Computed values

Ca6Mg2O (space group Fm-3m, no. 225) by PET-OMAD-S (machine-learned potential) -> longitudinal speed of sound in a polycrystal 4.762 km/s, transverse speed of sound in a polycrystal 2.534 km/s, elastic Debye temperature 274.5 K
Sn2Si3Ge3 (space group Cm) by SCAN (remark: doubtful) -> mean electron effective mass 0.10 electron masses
CdZn5O6 (space group C222, no. 21) by PET-OMAD-S (machine-learned potential) -> mean lattice thermal conductivity at 300 K 15.40 W/(m K), mean lattice thermal conductivity at 300 K with a single isotope of each element 16.31 W/(m K)
HfV2C2 (space group R-3m, no. 166) by optB88-vdW (remark: doubtful: it includes the strain energy of another functional's geometry) -> formation energy -0.7 eV per atom
TaNiGe (space group P-6m2, no. 187) by RPA@r²SCAN -> formation energy -0.3 eV per atom
Be6S5O (space group P31m, no. 157) by PBEsol+D3(BJ) -> lowest optical phonon at the zone centre (negative if imaginary) 169.9 cm⁻¹, mean electronic relative permittivity 5.392, long-wavelength refractive index (mean over directions) 2.322, birefringence (extraordinary less ordinary index) 0.024
ilmenite-type CuVO3 (space group R-3, no. 148) by GGA-PBEsol -> formation energy -1.8 eV per atom
In3GaSbAs3 (space group R3m, no. 160) by MACE-MPA-0 (machine-learned potential) -> elastic constant C44 18.30 GPa, Poisson's ratio (Hill average) 0.313, Vickers hardness (empirical estimate) 3.216 GPa, longitudinal speed of sound in a polycrystal 3.837 km/s, transverse speed of sound in a polycrystal 2.003 km/s, elastic Debye temperature 215.3 K
TaIrSi (space group F-43m, no. 216) by PET-OMat-S (machine-learned potential) -> longitudinal speed of sound in a polycrystal 4.913 km/s, transverse speed of sound in a polycrystal 2.433 km/s, elastic Debye temperature 312.7 K
NaLi2Se3S6 (space group Imm2) by MS1 -> density of states within about 0.4 eV of the Fermi level 0.191 states/eV per atom
B4 magnesium selenide, biaxially strained by +2.4% in the (10-10) plane, cell otherwise fixed by PET-MAD-S 1.6 (machine-learned potential) -> energy relative to the unstrained cell 9.743 meV/atom, mean in-plane stress, positive in tension 2.359 GPa
BaCaMg (space group I4mm, no. 107), biaxially strained by +2% in the (110) plane by WC (remark: doubtful: it relaxed to a cell whose proportions differ from the given one's by over 8%) -> density of states within about 0.2 eV of the Fermi level 0.893 states/eV per atom, mean Fermi velocity 3.723 10⁵ m/s, energy relative to the unstrained cell 4.068 meV/atom, mean in-plane stress, positive in tension 0.849 GPa
CsK2YNb2O8 (space group P-3m1, no. 164) by r²SCAN+D3(BJ) -> static dielectric constant 10
Sc4MoAl3 (space group I4/mmm, no. 139) by GGA-PBEsol -> elastic constant C33 132.6 GPa, elastic constant C44 79.71 GPa, Poisson's ratio (Hill average) 0.259, longitudinal speed of sound in a polycrystal 6.433 km/s, transverse speed of sound in a polycrystal 3.668 km/s, elastic Debye temperature 458.2 K
Sr2AlVO6 (space group Fm-3m) by r²SCAN -> formation energy -3.1 eV per atom
Hf2RuN3 (space group Immm) by PET-OMAD-S (machine-learned potential) -> bulk modulus 252 GPa
MgSc2O4 (space group Cmce, no. 64) by optB88-vdW (remark: doubtful) -> hole mass (harmonic mean over directions) 2.134 m_e
ScRbO2 (space group R-3m, no. 166) by PET-OMAD-S (machine-learned potential) -> volume 16 Å³ per atom [experimental value: ScRbO2 (P63/mmc): volume = 14.63 Å³/atom (diffraction)]
ZnSi3 (space group P-6m2, no. 187) by PET-OMAD-S (machine-learned potential) -> lowest optical phonon at the zone centre (negative if imaginary) -76.37 cm⁻¹
NaInSTe (space group Cc, no. 9) by MACE-MPA-0 (machine-learned potential) (remark: without LO-TO splitting) -> highest zone-center phonon frequency 302 cm⁻¹
ordered Cd0.75Hg0.25Te (space group R3m, no. 160) by Stillinger-Weber (force field) -> volume 34 Å³ per atom
CdZn3Se2Te2 (space group R3m), +0.75% uniaxial strain along [11-20] by DSH -> theoretical smallest direct gap 1.180 eV
InBiO4 (space group Cmcm, no. 63) by HSE -> volume 15 Å³ per atom
LuCuGe (space group P63mc, no. 186) by r²SCAN (remark: without LO-TO splitting) -> highest zone-center phonon frequency 225 cm⁻¹
BaSrHgP2 (space group Cmc21, no. 36) by GGA-PBEsol -> mean electron effective mass 0.16 electron masses
CdHg2S3 (space group Cc, no. 9) by GGA-PBEsol -> bulk modulus 61 GPa
W5AlN6 (space group P3m1, no. 156) by GGA-PBEsol -> volume 11 Å³ per atom
B3AlAsSb3 (space group R3m, no. 160) by GGA-PBEsol -> volume 19 Å³ per atom
Zr4Ge2CN (space group P-3m1) by optB88-vdW -> density of states within about 0.2 eV of the Fermi level 0.396 states/eV per atom
L12 PtNi3 (space group Pm-3m, no. 221), biaxially strained by +2% in the (110) plane by DFT-LDA -> density of states within about 0.2 eV of the Fermi level 1.784 states/eV per atom, mean Fermi velocity 2.352 10⁵ m/s, spin polarisation near the Fermi level -50.88 %, largest spin moment on one atom 0.583 μB, energy relative to the unstrained cell 12.43 meV/atom, mean in-plane stress, positive in tension 8.671 GPa
MgCd2Zn3Se6 (space group Pmm2) by r²SCAN (remark: without LO-TO splitting) -> highest zone-center phonon frequency 328 cm⁻¹
GdSeF (space group P4/nmm, no. 129), constrained to the GdSF lattice by GGA-PBEsol (remark: without LO-TO splitting) -> highest zone-center phonon frequency 347 cm⁻¹